| crystal | space group | case | functional | remark | result | experiment |
|---|---|---|---|---|---|---|
| antiperovskite AlLa3C | - | - | LAK | doubtful: it includes the strain energy of another functional's geometry | energy of formation -0.28 eV/atom | - |
| CsCl-type PdMn | - | - | TPSS | not the ground state | density of states at the Fermi level 0.525 states/eV per atom; spin polarisation near the Fermi level -48.57 %; largest spin moment on one atom 4.015 μB | PdMn (CuAuI type, P4/mmm): ordered moment 4.4 μB (for Mn, 298 K, neutron diffraction) |
| RuZrSr2O6 | I4/m, No. 87 | - | rev-vdW-DF2 | - | net moment 0.20 μB/atom | - |
| zirconium tritelluride | P2_1/m, No. 11 | - | r²SCAN+D3(BJ) | - | density 6.714 g/cm³; mean distance to the nearest neighbour 2.899 Å; lattice constant a 5.889 Å; lattice constant b 3.933 Å; lattice constant c 10.22 Å; β of the conventional cell 97.74 ° | density 6970 kg/m³, or 6.97 g/cm³, a = 5.89, b = 3.93, c = 10.09 Å (monoclinic ZrTe3 chain structure, on the paper's own axes) |
| SnHfLaNaO6 | F-43m, No. 216 | - | r²SCAN | - | volume 13.3 Å³/atom | - |
| Mn17Cr6Lu6 | Fm-3m, No. 225 | - | GGA-PBE | - | volume 14.5 Å³/atom | - |
| GaAlP2 | P-4m2 | +1.5% uniaxial strain along [001], other dimensions held | LDA | - | energy relative to the unstrained cell 1.817 meV/atom; uniaxial stress, positive in tension 2.018 GPa | - |
| Co4Hf4Si7 | I4/mmm | -2% biaxial strain in the (001) plane | GGA-PBE | - | theoretical band gap 0.00 eV | - |
| HfZr3O8 | I-42m | +1% uniaxial strain along [001] | GGA-PBE | - | energy relative to the unstrained cell 0.712 meV/atom; uniaxial stress, positive in tension 2.335 GPa | - |
| Ga2NP | Cm, No. 8 | uniaxial strain ε = +1% along [001] | PBE+D3(BJ) | - | energy relative to the unstrained cell 0.749 meV/atom; uniaxial stress, positive in tension 1.533 GPa | - |
| lithium indium oxide | I4_1/amd, No. 141 | (001) in-plane biaxial strain of +2.4% | PET-MAD-S 1.6 (machine-learned potential) | - | energy relative to the unstrained cell 8.246 meV/atom; mean in-plane stress, positive in tension 4.856 GPa | - |
| TaNbSe2Te2 | P-6m2, No. 187 | - | rev-vdW-DF2 | - | density of states within about 0.2 eV of the Fermi level 1.073 states/eV per atom | - |